{"formula": "tetragonal Zr₂Au intermetallic", "sg": "I4/mmm, #139", "case": "temperature: 300", "xc": "self-consistent phonons (a learned potential corrected by r²SCAN, on DFT's structure as the potential relaxed it when warm)", "static frequency of the softest supercell mode at 300 K from SCPH with an r2SCAN-corrected MLIP [cm^-1]": 22, "static-limit frequency of the lowest-lying mode that doubles the unit cell, from SCPH at 300 K with a machine-learned potential corrected to the r2SCAN level [cm^-1]": 24, "static frequency of the lowest-lying zone-centre optic mode at 300 K by SCPH with an interatomic potential corrected to the r2SCAN level [cm^-1]": 94, "SCPH anharmonicity parameter σ at T = 300 K with quantum nuclear motion, using an interatomic potential corrected to the r2SCAN level": 0.28, "SCPH atomic volume at 300 K using an r2SCAN-corrected potential [A^3/atom]": 21.30, "F_vib(300 K, SCPH, r2SCAN-corrected MLIP) [meV per atom]": -51.1, "observed": "volume 20.52 Å³/atom (diffraction)"}
{"formula": "AgZnInTe3", "sg": "I-42d", "case": "temperature: 300", "xc": "self-consistent phonons (a learned potential corrected by r²SCAN+rVV10, on DFT's structure as the potential relaxed it when warm)", "static frequency of the softest supercell mode at 300 K from SCPH with an r2SCAN-corrected MLIP [cm^-1]": 16, "static-limit frequency of the lowest-lying mode that doubles the unit cell, from SCPH at 300 K with a machine-learned potential corrected to the r2SCAN level [cm^-1]": 16, "static frequency of the lowest-lying zone-centre optic mode at 300 K by SCPH with an interatomic potential corrected to the r2SCAN level [cm^-1]": 23, "SCPH static frequency of the lowest Γ-point optical mode (if polar) at 300 K with an r2SCAN-corrected MLIP [cm^-1]": 23, "anharmonicity score σ^A at 300 K from SCPH using an r2SCAN+rVV10-corrected MLIP": 0.279, "SCPH atomic volume at 300 K using an r2SCAN-corrected potential [A^3/atom]": 31.79}